First-principles data

crystal & space group & case & functional & magnetization M [μB per atom] & experimental value \\
\hline
MnCo & Pm-3m & (110) surface, 4.0 Å film & r2SCAN & 2.72 & - \\
Mn$_{3}$O$_{8}$V & R$\bar{3}$m, no. 166 & - & PBE & 0.83 & - \\
tetrataenite (FeNi) & - & (110) facet, 5.3 Å film & RPBE & 1.78 & - \\
Co$_{4}$NiPt$_{2}$ & C2/m, no. 12 & (100) facet, 8.5 Å film & PBEsol & 1.24 & - \\
CoCu & - & (11-20) film, about 7 Å thick, with Ni for the outermost Co & PBEsol & 0.63 & - \\
CoPAs2Cl2 & C2 & sheet, 1 layer & rev-vdW-DF2 & 0.17 & - \\
Fe$_{4}$Ni$_{3}$ & C2/m, no. 12 & (110) facet, 11.8 Å film & PBE & 1.79 & - \\
FeAl & Pm-3m & (110) surface, 6.0 Å film & LDA & 0.69 & - \\
ThCr2Si2-type Co$_{2}$P$_{2}$Sr & - & (101) facet, 3.5 Å film & PBEsol & 0.34 & - \\
BCoFe & Fmmm, no. 69 & (110) facet, 7.1 Å film & PBEsol & 1.03 & - \\
Cu$_{5}$Mn & P2/m, no. 10 & (001) facet, 19.0 Å film & PBEsol & 0.63 & - \\
AlCMn$_{3}$ & Pm$\bar{3}$m, no. 221 & - & r2SCAN & 1.86 & net moment = 0.72 μB/atom (extrapolated to 0 K, from the saturation magnetisation, on an induction-melted alloy) \\